First-principles data

We ran DFT-PBE on iron orthoniobate (Cmmm, No. 65) and found that its largest spin moment on one atom is 3.737 μB.
We ran DFT-PBE on the BrClTi(100) surface (P4/nmm, No. 129) (9.2 Å slab) and found that its largest spin moment on one atom is 1.662 μB.
We ran r²SCAN+D4 on the (0001) surface of EuMg2Bi2 (P-3m1) (7.6 Å film) and found that its largest spin moment on one atom is 6.590 μB.
We ran LDA (VWN) on an atomically thin sheet of INdO (P4/nmm, No. 129) (layer count 1) and found that its largest spin moment on one atom is 3.015 μB.
We ran PBE+U on Mg3MnO4 (C2/m) and found that its largest spin moment on one atom is 4.605 μB.
When NiO3Sb (R3, No. 146) is calculated with DFT-r2SCAN, the largest spin moment on one atom is 1.619 μB.
We ran DFT-r2SCAN on the O4TiV(010) surface (Cmmm, No. 65) (6.6 Å slab) and found that its largest spin moment on one atom is 1.085 μB.
Measurements on NiO (R-3m) find an ordered moment of 1.94 μB (for Ni, 2 K, neutron powder diffraction). We ran PBE+U on nickel monoxide (R-3m, No. 166) and found that its largest spin moment on one atom is 1.620 μB.
We ran DFT-r2SCAN on an atomically thin sheet of trigonal iron thiogallate (layer count 2) and found that its largest spin moment on one atom is 3.420 μB.
In the lab, GdN (Fm-3m) shows an ordered moment of 7 μB (film, 79.4 nm, for Gd, SQUID saturation magnetisation). We ran DFT-r2SCAN on rock-salt gadolinium mononitride and found that its largest spin moment on one atom is 6.795 μB.
We ran DFT-PBE on the CaEu(11-20) surface (P-6m2, No. 187) (9.7 Å slab) and found that its largest spin moment on one atom is 7.114 μB.
We ran DFT-r2SCAN on the O'3-sodium nickelate(100) surface (5.0 Å slab) (remark: doubtful: the cells may differ in a second way, such as a distortion that only some of them made, so their differences needn't come from the stated change) and found that its largest spin moment on one atom is 0.631 μB.